First-principles data

When Zr3SnPb2O9 (space group P-3m1) is calculated with MACE-MPA-0 (machine-learned potential), the E_form is -2.51 eV atom⁻¹. When B5AlN6 (space group R3) is calculated with WC (remark: doubtful: it includes the strain energy of another functional's geometry), the E_form is -1.18 eV atom⁻¹. When PtCo3GeSi3 (space group Pm) (+2.4% biaxial strain in the (001) plane) is calculated with PBE, the a is 5.425 Å, the length of lattice vector b is 3.335 Å, the c-axis length is 5.897 Å, the D_calc is 8.231 g/cm³, the average nearest-neighbour interatomic distance is 2.327 Å and the minimum first-shell distance around Ge is 2.373 Å. When TaSiCSn (space group Pmm2) is calculated with LAK (remark: doubtful: it includes the strain energy of another functional's geometry), the E_form is 0.63 eV atom⁻¹. We ran PBEsol on yttrium orthoaluminate (space group R-3c) and found that its average electronic part of the relative permittivity is 4.286, its orientationally averaged refractive index in the long-wavelength limit is 2.070 and its birefringence Δn (ne − no) is -0.048. Experiment gives YAlO3 (Pnma) a size of the birefringence of 0.017 (single crystal, at 589 nm). Experiment gives YAlO3 (orthorhombic distorted perovskite (Pbnm), Pnma) an electronic permittivity of 3.625 (single crystal, along b, 300 K, spectroscopic ellipsometry). Experiment gives YAlO3 (orthorhombic, Pnma) a refractive index of 1.938 (single crystal, at 589 nm, birefringent). When ordered Mg0.5Zn0.5O (space group R-3m) (biaxial ε∥ = -1.5%, (0001) plane) is calculated with LDA, the lowest zone-centre optic mode frequency (negative when imaginary) is 178.0 1/cm. We ran MACE-MPA-0 (machine-learned potential) on ordered ScIn0.5Al0.5O3 (space group P-6m2) and found that its compression modulus is 164 GPa. We ran r2SCAN on VNiCdO4 (space group Cmcm) and found that its net spin moment is 0.14 μB per atom.